Computed values

formula & symmetry & measured & theory & a [Å] & b lattice parameter [Å] & unit-cell parameter c [Å] \\
\hline
Ba2SmInTe5 & Cmc21 & a = 4.535, b = 20.151, c = 14.086 Å (153 K, diffraction, on the paper's own axes) & hybrid DFT (HSE06) & 4.577 & 20.521 & 14.306 \\
HgCdSBr & Cmmm & - & r²SCAN-L & 9.698 & 16.970 & 5.473 \\